PBEsol+DMFT at 600 K with a fixed double counting, paramagnetic predicts that tetragonal NdCr2AsO (I41/amd) (double counting: fixed, kelvin: 600) (remark: 4f levels left out; 4f moments left out) has a paramagnet's gap by DMFT of 0.0 eV, a paramagnet's largest lasting local moment along one axis by DMFT of 3.56 μB and a largest instantaneous local moment along one axis by DMFT of 3.81 μB.

r2SCAN gives trigonal LaCoMnO6 (P312) an energy above competing phases of 24 meV/atom.

r2SCAN predicts that cubic Co2TaAl (Fm-3m) has a largest atomic moment of 1.18 μB, a magnetisation of 0.45 T, a size of the spin polarisation at Fermi level of 100 % and a lead of parallel spins over the best other order of 126 meV per magnetic atom. Experiment gives it an ordered moment of 0.75 μB (for Co) and a saturation moment per atom of 0.375 μB (L2_1).

r2SCAN gives Heusler Co2MnGe a largest atomic moment of 3.17 μB, a magnetisation of 1.27 T, a size of the spin polarisation at Fermi level of 80 % and a lead of parallel spins over the best other order of 150 meV per magnetic atom. In experiments on it, the ordered moment is 3.6 μB (L21, for Mn) and the saturation magnetisation is 1.259 T (L21).